crystal; space group; case; theory; volume [Å³/atom]; experiment
CuMgP; Pnma; -; DFT-PBE; 15.0; -
Hf; Fm-3m; -; DFT-PBEsol; 21.7; Hf (P63/mmc): volume 22.38 Å³/atom (diffraction)
Au₅Pd₃Sn₈; P-3m1; -; DFT-PBEsol; 21.2; -
Cr2Te3; P-31c; -; DFT-PBEsol; 23.7; volume 24.27 Å³/atom (diffraction)
AlAs₃Sb₂; I-4m2; -; DFT-PBEsol; 28.0; -
Ag₅Ba₂LaS₆; C2/m; -; DFT-PBEsol; 22.9; volume 23.47 Å³/atom (diffraction)
alpha-Ti; P63/mmc; -; DFT-r2SCAN; 17.3; volume 17.64 Å³/atom (diffraction)
Al₂LaLuO₆; Imm2; -; SevenNet-0 (machine-learned potential); 10.7; -
Si₄Ti₃V; Pm; pressurized to 5 GPa; PET-OMat-S (machine-learned potential); 14.0; -
AgInLi₂; F-43m; -; DFT-r2SCAN; 17.6; volume 17.74 Å³/atom (diffraction)
GaLi₂O₄Rh; P-3m1; -; DFT-PBEsol; 11.2; -
InTe; P6₃/mmc; -; DFT-r2SCAN; 30.6; InTe (Fm-3m): volume 29.22 Å³/atom (diffraction)
AlAsPSb; P3m1; -; TPSS; 28.5; -
NbMoCo6; P-6m2; -; DFT-PBEsol; 11.3; -
BiOS₂Sc; P4/nmm; -; r2SCAN+D3(BJ); 19.9; -
ordered Ge₀.₅Si₀.₅O₂; Cc; (001) biaxial strain, ε = -0.8%; PET-MAD-S 1.6 (machine-learned potential); 15.2; -
B20 CoSi; P2₁3; -; DFT (LDA); 10.3; -
MgO₂Sn; P4/nmm; -; DFT (LDA); 16.5; -
ordered Si₀.₅Sn₀.₅; I-4m2; -; PET-MAD-S 1.6 (machine-learned potential); 21.8; -
Cs₂I₆Pd; I4/mmm; (001) biaxial strain, ε = +1%; DFT-PBEsol; 39.9; -
spinel MgRh2O4; Fd-3m; -; DFT-r2SCAN; 11.2; volume 11.08 Å³/atom (diffraction)
O₃PbSb; Fm-3m; -; DFT-PBE; 15.6; -
Hf2ZrSiO8; I-4m2; -; PET-OMat-S (machine-learned potential); 12.2; -
Na4RuO4; I4/m; -; DFT-PBE; 13.7; -
AlGaIn₂O₆; P-6m2; -; SevenNet-l3i5 (machine-learned potential); 11.6; -
AlN₆Sc₂Y₃; P3m1; P3m1 ordering, 14% unlike pairs; PET-MAD-S 1.6 (machine-learned potential); 12.5; -
CoPt₂Si₄Ti; Pm; ε_[010] = +0.75%, uniaxial; DFT-PBE; 14.7; -
Al₃As₂P; P3m1; pressurized to 1 GPa; SevenNet-l3i5 (machine-learned potential); 22.2; -
CaFe₄Ta; F-43m; -; DFT-PBEsol; 13.8; -
PdNiSi2; Pmn21; -2.4% uniaxial strain along [010]; DFT-PBEsol; 13.1; -
ZnO; F-43m; -1.5% biaxial strain in the (111) plane; PET-OMat-S (machine-learned potential); 12.2; unstrained ZnO (P63mc): volume 11.90 Å³/atom (293 K, diffraction)
BaCrO₉Si₃; P-6c2; -; PBE+U; 13.5; -